Al3PtTi2 (space group #65) by r2SCAN => density of electronic states g(E) within roughly 0.4 eV on either side of the Fermi level 0.581 states/eV per atom
MnCu4Se4 (001) (space group #121), 16.7 Å slab by HSE06 (remark: doubtful: this k-mesh is coarse for a metal) => E_vac − E_F 4.7 eV
ordered SnS0.2Se0.8 (100) (space group #139), 4.2 Å slab by PBEsol => average nearest-neighbor distance 2.718 angstrom, slab thickness between the outermost nuclei 3.009 angstrom, shortest nearest-neighbor distance 2.636 angstrom
NiMnSe2O8 (space group #164) by r2SCAN0 (remark: not the ground state) => theoretical largest gap near E_F 5.078 eV, theoretical occupied-unoccupied gap 5.078 eV, largest atomic spin magnetic moment 4.593 Bohr magnetons
NbW4Mo (space group P3m1) by r2SCAN => lattice constant a 4.508 angstrom, lattice constant c 5.503 angstrom
MgZnS2 (space group I-42d), (110) surface, 9.8 Å film by HSE06 => theoretical VBM–CBM gap 4.0 eV
RuSbP (space group #31) by PBEsol => cell volume per atom 18 Å³/atom
AlCu5 (space group #156), zinc on the aluminum site (site 1 of 2), with 16.7% zinc by PBEsol => density of electronic states g(E) within roughly 0.4 eV on either side of the Fermi level 0.308 states/eV per atom
InGa3N2As2 (space group Pm), Sn substituting for As (next to 3 Ga and 1 In), 1 in 8 by PBEsol => substitutional energy 1.6 eV
cubic spinel In2CdO4 by r2SCAN => G_VRH 47.63 GPa, polycrystalline Young's modulus (Hill) 129.0 GPa, C11 188.4 GPa, C12 127.3 GPa, C44 64.14 GPa, Hill-averaged Poisson ratio 0.354
GaCrSe3 (space group #11), 2D form, 1-layer by r2SCAN+rVV10 => average nearest-neighbor distance 2.418 angstrom, geometric thickness (center to center of the outermost atoms) 7.208 angstrom, lattice constant a 3.726 angstrom, lattice constant b 6.283 angstrom
Ca2OsInO6 (space group P21/c), neutral O vacancy (next to 1 Ca, 1 In and 1 Os), 40-atom cell by PBEsol (remark: not the ground state) => theoretical occupied-unoccupied gap 0.180 eV
Rh6Nb7 (10-11) (space group #166), 4.4 Å slab by r2SCAN => surface formation energy 2.6 J/m^2
Pd4Nb5As4 (110) (space group #87), 14.8 Å slab by HSE06 => theoretical VBM–CBM gap 0.0 eV
Al7Ag5 (space group #65), tin on the aluminum site (next to 7 Ag and 5 Al), with 14.3% tin by HSE06 => density of electronic states g(E) within roughly 0.4 eV on either side of the Fermi level 0.250 states/eV per atom
CrKO2 (space group #12) by r2SCAN => lattice constant a 5.258 angstrom, lattice constant b 3.060 angstrom, lattice constant c 6.226 angstrom
Al5Fe2Ti (100) (space group #139), 5.9 Å slab by r2SCAN => average nearest-neighbor distance 2.583 angstrom, slab thickness between the outermost nuclei 4.027 angstrom, shortest nearest-neighbor distance 2.459 angstrom
AlCrF6 (11-20) (space group #148), 5.0 Å slab by LDA => conduction band minimum below the vacuum level 7.2 eV
Zn3PdBa4 (space group #25), neutral palladium vacancy, calculated in a cell of 32 atoms by HSE06 => density of electronic states g(E) within roughly 0.4 eV on either side of the Fermi level 0.750 states/eV per atom
Hf2ScSi2 (100) (space group #127), 7.0 Å slab by TM => density of electronic states g(E) within roughly 0.2 eV on either side of the Fermi level 1.079 states/eV per atom
monoclinic BiBaO3 (space group #12) by PET-OMat-S (machine-learned potential) => cell volume per atom 17 Å³/atom [experimental value: volume = 16.35 Å³/atom (diffraction)]
InMgCa (001) (space group #62), 8.7 Å slab by LDA => density of electronic states g(E) within roughly 0.2 eV on either side of the Fermi level 0.918 states/eV per atom
Zn7HgS4Te4 (space group #156), neutral copper interstitial defect, 48-atom host supercell, chemical potentials taken from the elemental phases by HSE06 (remark: doubtful: it includes the strain energy of another functional's geometry) => E_f 1.4 eV
sylvite (KCl), neutral potassium vacancy, calculated in a cell of 32 atoms by HSE06 (remark: doubtful: the run may have ended in a false, metastable or unconverged electronic or spin state) => theoretical largest gap near E_F 4.474 eV [experimental value: undoped KCl (rock-salt, Fm-3m): band gap = 8.5 eV (approximate)]